DFT results

We ran PET-OMat-S (machine-learned potential) on rhombohedral Zn6AgAu (R-3m, #166) (under 7.5 GPa pressure) and found that its mean atomic volume is 14.5 A^3/atom.
When hexagonal Pb2Ca (P63/mmc, #194) ((0001) biaxial strain, ε = -3%) is calculated with DFT (PBEsol), the density of states within about 0.2 eV of the Fermi energy is 0.487 states/eV per atom, the elastic strain energy is 19.64 meV per atom and the mean in-plane stress σ∥ (positive = tensile) is -2.756 GPa.
When Ti3W3C5 (Cm) (+0.8% biaxial strain in the (001) plane) is calculated with DFT (PBEsol), the mean atomic volume is 10.9 A^3/atom.
We ran MACE-MPA-0+D3(BJ) (machine-learned potential) on orthorhombic VGaO4 (Cmmm, #65) (remark: without LO-TO splitting) and found that its highest optical phonon frequency at Γ is 757 cm⁻¹.
When trigonal NbLiO3 ([1-100], [0001] shear strain component = +2.25%) is calculated with PET-MAD-S 1.6 (machine-learned potential), the elastic strain energy is 1.006 meV per atom and the stress in shear is 1.298 GPa.
We ran revPBE on rhombohedral ordered Na0.5Li0.5NbO3 (R3, #146) and found that its computed Eg is 3.16 eV.
When MgZn3O4 (P3m1) is calculated with RPBE (remark: doubtful: the differences between the cells may be largely numerical noise or rounding), the average electron effective mass is 0.24 m0.
We ran DFT (r2SCAN) on tetragonal Ti2HfSr3O9 (P4/mmm, #123) ((100) biaxial strain, ε = +0.5%) and found that its computed Eg is 2.20 eV.
We ran SevenNet-0 (machine-learned potential) on tetragonal SnTaBa2O6 (P4/mmm, #123) and found that its Hill shear modulus is 68.13 GPa, its modulus of elasticity (Hill average) is 165.0 GPa, its C11 is 233.3 GPa, its C12 is 59.55 GPa, its C13 is 35.69 GPa and its C33 is 152.1 GPa.
When trigonal ordered Si0.5Ge0.5 (P3m1, #156) ((10-10) biaxial strain, ε = -1%) is calculated with GFN1-xTB (tight binding) (remark: without LO-TO splitting), the highest optical phonon frequency at Γ is 444 cm⁻¹. In experiments on Si0.5Ge0.5 (diamond-type random alloy, Fd-3m), the highest zone-centre phonon is 490 cm⁻¹ (film, 300 K, Raman scattering).
We ran DFT (PBEsol) on rhombohedral ordered Mg0.5Zn0.5SnO3 (R3, #146) ((0001) biaxial strain, ε = -1%) and found that its length of lattice vector a is 5.239 Å, its c-axis lattice parameter is 14.21 Å, its crystallographic density Dx is 6.239 g cm⁻³, its ⟨dNN⟩ is 2.027 Å, its d_min(Zn–first shell) is 2.022 Å and its maximum first-shell bond length around zinc is 2.022 Å.
We ran DFT (PBEsol) on hexagonal FeCa3N3 (P63/m, #176) and found that its length of lattice vector a is 7.107 Å, its c-axis lattice parameter is 4.931 Å, its crystallographic density Dx is 3.358 g cm⁻³, its ⟨dNN⟩ is 2.045 Å, its d_min(Ca–first shell) is 2.442 Å and its maximum first-shell bond length around calcium is 2.593 Å.
We ran DFT (PBE) on trigonal ordered Si0.5Sn0.5 (P3m1, #156) and found that its mean atomic volume is 27.9 A^3/atom.
When cubic Ga4Ni4Ba3 (I-43m, #217) is calculated with DFT (PBE), the magnetic moment per atom is 0.00 μB/atom.
When rhombohedral Na3SbS3 (R3c, #161) (under 6 GPa pressure) is calculated with HSE06@PBE (remark: doubtful: the step to a band edge, which was taken from another method's bands, may not hold here), the computed Eg is 2.96 eV.
When H2MnO2 (C2/m) (+2% uniaxial strain along [100]) is calculated with LAK, the maximum local spin moment is 4.557 μB. Experimentally, unstrained H2MnO2 (P-3m1) has an ordered moment of 4.95 μB (powder, for Mn, low-temperature magnetic structure determination).
We ran HSE06@PBE on cubic YSrNa3Se4 (P-43m, #215) (in the unit cell of Na3CaYSe4) and found that its computed Eg is 3.37 eV.
We ran PET-MAD-S 1.6 (machine-learned potential) on Al (face-centered cubic starting structure) and found that its Hill shear modulus is 31.26 GPa, its modulus of elasticity (Hill average) is 83.37 GPa and its total energy relative to the hexagonal close-packed (A3) phase is -48.13 meV per atom. Measurements on it find a shear modulus of 25 GPa and a Young's modulus of 70 GPa (bulk).
When tetragonal ordered Hf0.5Zr0.5O2 (P4/mmm, #123) (under 8 GPa pressure) is calculated with DFT (PBE), the mean atomic volume is 10.7 A^3/atom.
When cubic ordered Sr0.5Ca0.5TiO3 (Fm-3m, #225) is calculated with rSCAN (remark: doubtful: it includes the strain energy of another functional's geometry), the formation energy from the elements is -3.47 eV/atom.
We ran DFT (PBE) on orthorhombic SnCu3 (Pmmn, #59) and found that its mean atomic volume is 14.7 A^3/atom. Experimentally, SnCu3 (Pmmn) has a volume of 14.05 Å³/atom (diffraction).
We ran hybrid DFT (HSE06) on hexagonal Cr2SbTe (P-6m2, #187) ((0001) biaxial strain, ε = +2.4%) and found that its maximum local spin moment is 3.792 μB.
We ran EAM (force field) on orthorhombic AuPd2 (Immm, #71) ([100], [010] shear strain component = +6.75%) and found that its lowest zone-center optical phonon frequency (negative if imaginary) is 81.00 cm⁻¹.
When orthorhombic Mo2WTaSe8 (Pmm2, #25) ((010) biaxial strain, ε = +2%) is calculated with GFN1-xTB (tight binding), the density of states within about 0.4 eV of the Fermi energy is 0.305 states/eV per atom, the elastic strain energy is 8.084 meV per atom and the mean in-plane stress σ∥ (positive = tensile) is 3.256 GPa.